Q: What does r2SCAN give for tin replacing magnesium (Sn(Mg)) in MgYZn4 [P6/mmm, No. 191] (1 in 6)?
A: The density of states N(E) averaged over approximately EF ± 0.4 eV is 0.413 states/eV per atom.

Task: estimate the PBEsol result for barium replacing potassium (Ba(K)) in Rb4K2Fe2O5 [Cm, No. 8] (1 in 4) (remark: doubtful).
Answer: total spin moment per cell 0.101 Bohr magnetons and highest spin magnetic moment among all atomic sites 2.900 Bohr magnetons

Task: estimate the vdW-DF-C09 result for Mg6ZnIn2 [P-62m, No. 189].
Answer: theoretical electronic band gap 0.00 eV

Task: estimate the PBEsol result for SrZn2AlSi [I4mm, No. 107] (remark: without LO-TO splitting).
Answer: maximum zone-center phonon frequency (no LO-TO splitting) 374 cm⁻¹

Task: estimate the r2SCAN result for Y2Al3 [Cmcm, No. 63].
Answer: formation energy -0.52 eV/atom

Task: estimate the HSE06 result for a neutral Ta vacancy in VTaO4 [I41md] (36-atom cell, from the pure elements) (remark: doubtful: it includes the strain energy of another functional's geometry).
Answer: energy of formation 8.88 eV

Task: estimate the r2SCAN result for tin replacing aluminum (Sn(Al)) in ZrRuAl [P31m, No. 157] (1 in 9).
Answer: a 7.346 angstrom, unit-cell parameter c 3.307 angstrom, average of the 4 shortest interatomic distances from the doping site 2.715 angstrom and relative change in volume per atom 1.238 %

Q: What does r2SCAN give for Mg4GaPb [P4/mmm, No. 123]?
A: The a is 4.663 angstrom, the unit-cell parameter c is 6.725 angstrom, the crystal density is 4.249 g/cm³, the nearest-neighbor distance averaged over all atoms is 2.831 angstrom and the average distance between Pb and its 8 nearest neighbours is 2.943 angstrom.

Q: What does PET-MAD-S 1.6 (machine-learned potential) give for Hf2IrSi2 [P4/mbm, No. 127]?
A: The lowest ω_opt(Γ) (< 0 if imaginary) is 66.03 cm⁻¹.

Q: What does PBEsol give for Rb4Na2BiAs [C2/m]?
A: The theoretical electronic band gap is 0.00 eV.

Experiment gives GdFeSi (P4/nmm) a = 4.001, c = 6.798 Å (PbFCl type).
Q: What does PBEsol give for GdFeSi [P4/nmm, No. 129]?
A: The a is 3.989 angstrom and the unit-cell parameter c is 6.555 angstrom.

Q: What does optB86b-vdW give for a neutral tin-site vacancy (V(Sn)) (site 7 of 7) in ordered Sn0.4375Ge0.5625 [P3m1, No. 156] (48-atom cell, Ge-rich) (remark: doubtful: it includes the strain energy of another functional's geometry)?
A: The energy of formation is 1.17 eV.

Q: What does WC give for manganese replacing copper (Mn(Cu)) in RhCuSe4 [P2/m, No. 10] (1 in 4)?
A: The density of states N(E) averaged over approximately EF ± 0.4 eV is 0.331 states/eV per atom, the spin polarisation of the electronic states near the Fermi level is 1.17 %, the total spin moment per cell is 2.981 Bohr magnetons and the highest spin magnetic moment among all atomic sites is 3.374 Bohr magnetons.

Task: estimate the HSE06 result for a neutral oxygen-site vacancy (V(O)) in HCuOF [P21/c, No. 14] (32-atom cell, from the pure elements).
Answer: energy of formation 4.00 eV

Task: estimate the mBEEF result for AgCu [P4/mmm].
Answer: density of states N(E) averaged over approximately EF ± 0.2 eV 0.273 states/eV per atom

Q: What does r²SCAN+D3(BJ)-ATM give for Si substituting for As (next to 1 Al and 3 Ga) in Ga2Al2N3As [P1] (1 in 4)?
A: The density of states N(E) averaged over approximately EF ± 0.4 eV is 0.044 states/eV per atom.

Task: estimate the SevenNet-l3i5+D3(BJ) (machine-learned potential) result for a neutral nitrogen-site vacancy (V(N)) (next to 1 In and 5 Sc) in YSc4In3N8 [C2/m, No. 12] (32-atom cell, from the pure elements).
Answer: energy of formation 3.34 eV

Q: What does HSE06 give for a (001) film of Au2Cu3Al2 (about 13 Å thick (on the ordered crystal's own axes))?
A: The workfunction is 4.25 eV.

Q: What does r2SCAN give for a two-dimensional (2D) nanosheet of Hf2PtS3Se3?
A: The CBM depth below vacuum is 4.79 eV.

Q: What does HSE06 give for PdAu3 [Pmm2, No. 25]?
A: The density of states N(E) averaged over approximately EF ± 0.4 eV is 0.253 states/eV per atom.

When undoped Cs2TeBr6 (Fm-3m) is measured, the optical gap is 1.9 eV (powder, absorption edge).
Task: estimate the HSE06 result for a neutral bromine-site vacancy (V(Br)) in vacancy-ordered double perovskite Cs2TeBr6 [Fm-3m, No. 225] (36-atom cell).
Answer: theoretical widest DOS gap near the Fermi level EF 1.464 eV, theoretical gap between the highest occupied and lowest unoccupied levels 1.464 eV, total spin moment per cell 1 Bohr magnetons and highest spin magnetic moment among all atomic sites 0.458 Bohr magnetons

Q: What does r2SCAN give for tantalum replacing zirconium (Ta(Zr)) in Zr2Ti3Ir [R-3m, No. 166] (1 in 8)?
A: The ΔE_sub is 0.36 eV.

Q: What does vdW-DF-cx give for the (010) surface of Cs2NaVO4 [P21/m] (15.3 Å film) (remark: doubtful: it includes the strain energy of another functional's geometry)?
A: The surface energy per unit area is 0.53 J/m².

Q: What does r2SCAN give for bismuth replacing cadmium (Bi(Cd)) (site 1 of 2) in ordered Cd0.25Hg0.375Zn0.375S [P-4, No. 81] (1 in 4)?
A: The a is 5.767 angstrom, the unit-cell parameter c is 11.49 angstrom, the average of the 4 shortest interatomic distances from the doping site is 2.711 angstrom and the relative change in volume per atom is 2.865 %.